DFT results

[r²SCAN+U] NiCr2GeO6 (space group R3): volume = 9.7 Å³ per atom
[r²SCAN+rVV10] Cs3Au3P2 (space group Cmcm): formation energy = -0.58 eV per atom
[r²SCAN+rVV10] MnRhGe (space group Pnma): formation energy = -0.52 eV per atom
[r²SCAN] TbPd3PtCd3 (space group R-3m): formation energy = -0.62 eV per atom
[r²SCAN+D4] 2H-moly disulfide (space group P63/mmc): volume = 18.2 Å³ per atom [experiment: volume = 17.86 Å³/atom (diffraction)]
[rev-vdW-DF2] RbSnF3 (space group R3m): formation energy = -2.56 eV per atom
[r²SCAN+rVV10] Na2O2·2H2O (space group C2/m): formation energy = -1.16 eV per atom
[r²SCAN] Na5GaS4 (space group P-421c): density = 2.12 g/cm³, energy above competing phases = 58 meV/atom, cohesive energy = 3.20 eV/atom
[GGA-PBE] YbMgSc4O8 (space group F-43m): net magnetic moment = 0.00 μB per atom
[r²SCAN] RhPb2 (space group Fddd): density = 12.73 g/cm³, energy above competing phases = 30 meV/atom, cohesive energy = 3.78 eV/atom, states at Fermi level = 0.60 per eV per atom
[HSE] Li2ZnTiO4 (space group I-4): formation energy = -2.42 eV per atom
[r²SCAN+rVV10] NbNS (space group Pmmn): density = 4.45 g/cm³, cohesive energy = 5.94 eV/atom